First-principles data

BEEF-vdW run on A15 V3Ge (Pm-3n) finished: bulk modulus = 184 GPa; vs observed: bulk modulus = 170 GPa (300 K)
r2SCAN+D3 run on bixbyite In2O3 finished: bulk modulus = 173 GPa; vs observed: bulk modulus = 184 GPa (powder, synchrotron XRD in diamond anvil cell at room temperature)
BLYP run on chalcopyrite AgGaS2 finished: bulk modulus = 51 GPa; vs observed: bulk modulus = 67 GPa (chalcopyrite)
OFR2 run on Ca2N (R-3m) finished: bulk modulus = 38 GPa; vs observed: bulk modulus = 45 GPa (synchrotron powder XRD in a diamond-anvil cell at room temperature)